{"compound": "trigonal InGaAlSb3", "space_group": "P3m1", "system": "neutral F interstitial, 36-atom supercell", "method": "r2SCAN", "maximum host-atom displacement [Å]": 0.651}
{"compound": "trigonal Ni3Au2CuSn6", "space_group": "P-31m", "method": "r2SCAN", "DOS within ~0.4 eV of EF [states/eV per atom]": 0.413}
{"compound": "CdSn2O2Br2", "system": "N substitutional on O in a sheet, 10% N doping", "method": "PBEsol", "net μ_spin per cell [Bohr magnetons]": 1, "largest local magnetic moment (spin contribution) [Bohr magnetons]": 0.243}
{"compound": "tetragonal FrLiZnPo2", "space_group": "I-4m2", "system": "Sb substitutional on Po, 1 of 10 replaced", "method": "r2SCAN", "remark": "doubtful", "calculated largest gap near EF [eV]": 0.465}
{"compound": "monoclinic Cs2BaHg2S4", "space_group": "C2/m", "method": "r2SCAN", "isotropic shear modulus μ (Hill approximation) [GPa]": 12.11, "polycrystalline Young's modulus (Hill) [GPa]": 30.74, "Poisson's ratio νH in the Hill approximation": 0.269, "speed of sound (longitudinal, polycrystalline) [km s⁻¹]": 2.694, "speed of sound (shear waves, polycrystal) [km s⁻¹]": 1.514, "θD^el [K]": 157.1}
{"compound": "BaAuSbSe3", "space_group": "P21/m", "system": "(010) surface, 4.1 Å film", "method": "r2SCAN", "calculated minimum direct band gap [eV]": 0.635}
{"compound": "tetragonal Y2Ni4Ge3Si", "space_group": "P-4m2", "method": "HSE12s", "DOS within ~0.4 eV of EF [states/eV per atom]": 0.387}
{"compound": "tetragonal BaFeSi3(100) surface", "space_group": "I4mm", "system": "t_film = 10.6 Å", "method": "HISS", "remark": "doubtful", "E_vac − EF [eV]": 3.07}
{"compound": "trigonal Ga2Al2NP3(11-20) surface", "space_group": "P3m1", "system": "t_film = 7.3 Å", "method": "SCAN+rVV10", "E_vac − E_VBM [eV]": 5.73}
{"compound": "NbCuSn", "space_group": "Pnma", "system": "(010) surface, 7.8 Å film", "method": "HSEsol+SOC", "E_vac − EF [eV]": 4.31}
{"compound": "tetragonal V3B2", "space_group": "P4/mbm", "system": "Sb substitutional on vanadium (12-fold site), 1 of 18 replaced", "method": "r2SCAN+SOC", "substitution energy E_sub [eV]": 2.92}
{"compound": "triclinic bismuth orthotantalate", "system": "Ir substitutional on Ta (site 1 of 2), 1 of 4 replaced", "experimental value": "undoped BiTaO4 (P-1): band gap = 2.77 eV (powder, UV-visible diffuse reflectance)", "method": "HSE12", "remark": "doubtful", "calculated largest gap near EF [eV]": 2.056}
{"compound": "orthorhombic SrSnS2", "space_group": "Pmn21", "method": "SevenNet-l3i5 (machine-learned potential)", "volume per atom [Å³/atom]": 27.1}
{"compound": "tetragonal La2AsTe", "space_group": "P4/mmm", "system": "neutral antisite Te on the As sublattice, 32-atom supercell", "method": "r2SCAN", "remark": "doubtful", "DOS within ~0.4 eV of EF [states/eV per atom]": 0.498}
{"compound": "orthorhombic Hf2NiSi3", "space_group": "Fmmm", "method": "PBEsol", "DOS within ~0.4 eV of EF [states/eV per atom]": 0.264}
{"compound": "monoclinic Pb4AsI5", "space_group": "C2/m", "method": "PET-MAD-S 1.6+D3(BJ) (machine-learned potential)", "volume per atom [Å³/atom]": 38.6}
{"compound": "MgZr2Al", "space_group": "P4/mmm", "system": "neutral Al-on-Mg antisite, 36-atom cell, from the pure elements", "method": "PET-OMat-S (machine-learned potential)", "E_form [eV]": -0.60}
{"compound": "Ir3Rh", "space_group": "P4/mmm", "system": "neutral Ir vacancy (next to 12 Ir), 32-atom cell, Ir-rich", "method": "HSE06", "remark": "doubtful: it includes the strain energy of another functional's geometry", "E_form [eV]": 2.20}
{"compound": "tetragonal WTiO4", "space_group": "I-4m2", "system": "F substitutional on O (next to 2 Ti and 1 W), 25% F doping", "method": "PBEsol", "DOS within ~0.4 eV of EF [states/eV per atom]": 0.302}
{"compound": "trigonal VTaCSi", "space_group": "P-3m1", "system": "neutral interstitial Ta, 32-atom supercell, elemental reference states", "method": "HSE06", "remark": "doubtful: it includes the strain energy of another functional's geometry", "E_form [eV]": 2.84}
{"compound": "Y8InSe4", "space_group": "I4/m", "system": "(101) surface, 3.8 Å film", "method": "PET-OMat-S (machine-learned potential)", "specific surface energy [J m⁻²]": 0.87}
{"compound": "Sc6FeZn5", "space_group": "Immm", "system": "(001) surface, 20.6 Å film", "method": "vdW-DF3-opt2", "DOS within ~0.2 eV of EF [states/eV per atom]": 0.788}
{"compound": "cubic Li2RhGa", "space_group": "F-43m", "system": "neutral Li vacancy (next to 4 Ga and 4 Li), 32-atom supercell, elemental reference states", "method": "PET-OMAD-S (machine-learned potential)", "E_form [eV]": 1.06}
{"compound": "hexagonal Ti2InN", "space_group": "P63/mmc", "system": "H substitutional on N, 1 of 8 replaced", "method": "PBEsol", "substitution energy E_sub [eV]": 3.91}
{"compound": "Sr5N2S2", "space_group": "C2/m", "system": "(010) surface, 9.7 Å film", "method": "HSE06", "calculated minimum direct band gap [eV]": 1.541}
{"compound": "fergusonite lutetium orthotantalate", "space_group": "C2/c", "system": "S substitutional on O (3-fold site), 1 of 16 replaced", "method": "LDA", "remark": "doubtful: it includes the strain energy of another functional's geometry", "substitution energy E_sub [eV]": 4.78}
{"compound": "orthorhombic PdNiAuIn", "space_group": "Pmmm", "system": "neutral antisite Ni on the In sublattice, 32-atom supercell", "method": "r2SCAN", "average nearest-neighbor outward relaxation at the defect site [Å]": -0.069, "maximum host-atom displacement [Å]": 0.086}
{"compound": "Sn2PtS6", "space_group": "C2/m", "method": "r2SCAN+D3(BJ)", "effective mass of electrons [m_0]": 0.47}
{"compound": "Cr3CN", "space_group": "Cmcm", "system": "(110) surface, 7.9 Å film", "method": "r2SCAN", "calculated band gap [eV]": 0.00}
{"compound": "monoclinic TaZrS4", "space_group": "P2/m", "system": "neutral Zr vacancy, 24-atom supercell", "method": "r2SCAN+D3(BJ)", "DOS within ~0.4 eV of EF [states/eV per atom]": 0.076}
{"compound": "orthorhombic HfZr3Co4", "space_group": "Pmmm", "system": "neutral Hf vacancy, 32-atom supercell", "method": "r2SCAN", "average nearest-neighbor outward relaxation at the defect site [Å]": 0.397, "maximum host-atom displacement [Å]": 0.562}
{"compound": "rhombohedral TaCoNiSi3", "space_group": "R3m", "system": "As substitutional on Si (next to 3 Co and 1 Ni), 1 of 12 replaced", "method": "r2SCAN+SOC", "DOS within ~0.4 eV of EF [states/eV per atom]": 0.326}